DFT results

Task: estimate the r2SCAN result for Li2HgSiSe2Te2 (space group Fmm2) (+2.4% shear strain between [010] and [100]).
Answer: strain energy Es 0.443 meV atom⁻¹ and τ 0.218 GPa

Q: What does PET-OMAD-S (machine-learned potential) give for AuCu I (ε_[100] = +1%, uniaxial)?
A: The average volume per atom is 14.2 A^3/atom.
Experiment gives unstrained AuCu (P4/mmm) a volume of 14.39 Å³/atom (diffraction).

Task: estimate the rVV10 result for rhombohedral O11 V2 W2 (space group R-3m, #166).
Answer: K0 64 GPa

Task: estimate the HSE06 result for rhombohedral Ge1 Ni1 Sr2 (space group R3m, #160).
Answer: computed electronic band gap 0.00 eV

Task: estimate the PBEsol result for tetragonal Si1 Te1 Ti1 (space group P4/nmm, #129).
Answer: length of lattice vector a 3.573 angstrom, lattice constant c 8.645 angstrom, calculated density 6.125 g/cc, average nearest-neighbor distance 2.653 angstrom and average bond length from Si to its 8 closest atoms 2.593 angstrom

Task: estimate the DD-RSH-CAM result for monoclinic Br2 F2 Pb1 Sn1 (space group Pm, #6).
Answer: computed electronic band gap 3.72 eV

Task: estimate the PBEsol result for tetragonal Ga1 Na1 O4 Sn1 (space group I-4, #82).
Answer: E_f -1.69 eV atom⁻¹

Task: estimate the r2SCAN result for tetragonal Ag1 Bi1 F4 (space group I41/amd, #141) (+0.8% equibiaxial strain in (001)) (remark: without LO-TO splitting).
Answer: top zone-centre optical mode 417 cm⁻¹

Q: What does HSE06+D3 give for rhombohedral C1 S14 (space group R-3m, #166) (at 4.5 gigapascals)?
A: The computed electronic band gap is 3.29 eV.

Q: What does MS0 give for CsCa4As3 (space group P4/mmm)?
A: The hole effective mass (harmonic mean over directions) is 0.553 m_0.

Task: estimate the PBEsol result for monoclinic Ba1 Se2 Sr5 Te4 (space group C2/m, #12).
Answer: K0 38 GPa

Q: What does HSE12s give for rhombohedral La1 Na1 O6 Sn2 (space group R3, #146) (remark: doubtful)?
A: The computed electronic band gap is 4.44 eV.

Q: What does HSE06+D3(BJ) give for Cd4Br5Cl3 (space group Pm)?
A: The E_f is -1.23 eV atom⁻¹.

Task: estimate the r2SCAN result for RbCdSbCl6 (space group P312).
Answer: average volume per atom 33.1 A^3/atom

Task: estimate the PBEsol result for tetragonal Ba2 Ge1 O4 (space group I4/mmm, #139).
Answer: min. optical phonon freq. at Γ (imag. as negative) 102.3 cm⁻¹, orientation-averaged phonon thermal conductivity at 300 K 6.202 W/mK, 300 K lattice thermal conductivity (LTC) transverse to the c axis 7.075 W/mK and average lattice thermal conductivity of the isotopically pure crystal at 300 K 6.224 W/mK

Q: What does LDA give for hexagonal Be1 K1 P1 (space group P-6m2, #187)?
A: The average volume per atom is 19.5 A^3/atom.

Task: estimate the LDA result for TaAl3 (space group P4/mmm).
Answer: average volume per atom 16.0 A^3/atom
Measurements on TaAl3 (I4/mmm) find a volume of 15.75 Å³/atom (293 K, diffraction).

Task: estimate the r2SCAN+rVV10 result for Pb4CdS4Se (space group R3m).
Answer: E_f -0.72 eV atom⁻¹

Task: estimate the HSE06 result for monoclinic Bi2 Cu1 F8 (space group C2/m, #12).
Answer: min. optical phonon freq. at Γ (imag. as negative) 37.24 cm⁻¹

Task: estimate the HSE12s+SOC result for monoclinic Bi1 Nb1 O4 (space group P2/c, #13).
Answer: computed electronic band gap 3.18 eV
In experiments on Bi1 Nb1 O4 (phase not stated), the band gap is 2.6 eV.

Q: What does optB88-vdW give for CrB-type YGe (ε_[100] = -1.2%, uniaxial)?
A: The density of states within about 0.2 eV of the Fermi energy is 0.547 states/eV per atom, the average band velocity magnitude at EF is 4.313 10⁵ m/s, the strain energy Es is 0.998 meV atom⁻¹ and the axial stress under uniaxial loading (tensile positive) is -1.209 GPa.

Task: estimate the PET-OMat-S (machine-learned potential) result for tetragonal Bi1 Cd1 F1 Sr1 (space group P4/nmm, #129).
Answer: min. optical phonon freq. at Γ (imag. as negative) 42.77 cm⁻¹

Task: estimate the r2SCAN result for CaCdCu4O6 (space group Pmm2) (+1.5% biaxial strain in the (100) plane).
Answer: length of lattice vector a 4.004 angstrom, b-axis length 10.16 angstrom, lattice constant c 3.607 angstrom, calculated density 5.685 g/cc, average nearest-neighbor distance 1.939 angstrom and distance from Cu to its farthest first-shell neighbor 2.007 angstrom

Q: What does PBEsol give for monoclinic O6 Sb1 Sc1 Sr2 (space group C2/m, #12)?
A: The modulus of rigidity (Hill average) is 74.75 GPa, the Hill Young's modulus EH is 193.0 GPa, the Voigt-Reuss-Hill Poisson ratio ν_VRH is 0.291, the longitudinal wave speed cL in a polycrystal is 6.714 km s⁻¹, the transverse wave speed cT in a polycrystalline solid is 3.645 km s⁻¹ and the Debye temperature ΘD from the average sound velocity is 515.9 K.